{"formula": "Al5GaN6", "sg": "Amm2", "case": "Vac(N)^× (site 5 of 6), 48-atom cell, from the pure elements", "xc": "DFT-LDA", "remark": "doubtful: it includes the strain energy of another functional's geometry", "formation energy [eV]": 6.2}
{"formula": "Ru2Cr", "sg": "P63/mmc", "xc": "DFT (PBEsol)", "mean atomic volume [Å³ per atom]": 13}
{"formula": "Al6Zn2Sr", "sg": "P4/mmm", "case": "Vac(Sr)^×, 36-atom cell, from the pure elements", "xc": "SevenNet-0 (machine-learned potential)", "formation energy [eV]": 2.5}
{"formula": "In6AgZnAu4Y4Ca2", "sg": "Imm2", "xc": "PET-MAD-S 1.6 (machine-learned potential)", "mean atomic volume [Å³ per atom]": 23}
{"formula": "Hg2Cd2SSe3", "sg": "Pm", "case": "Vac(Hg)^× (next to 4 Se), 32-atom cell", "xc": "OFR2", "computed widest band gap in the vicinity of the Fermi level [eV]": 0.309, "computed energy gap between occupied and unoccupied states [eV]": 0.000}
{"formula": "AuLaGe", "sg": "P-6m2", "case": "Zn(Ge), 1 in 12", "xc": "r2SCAN meta-GGA", "substitution energy [eV]": 0.7}
{"formula": "TaCuGe", "sg": "Pnma", "case": "(001) surface, 11.1 Å film", "xc": "DFT (PBEsol)", "DOS within ~0.2 eV of EF [states/eV per atom]": 0.496}
{"formula": "GeS (germanium monosulfide)", "sg": "P63mc", "case": "atomically thin sheet, 2 layers", "experiment": "GeS (orthorhombic layered, Pnma): ionisation energy = 5.74 eV (XPS)", "xc": "HISS", "remark": "doubtful", "ionization potential [eV]": 7.1}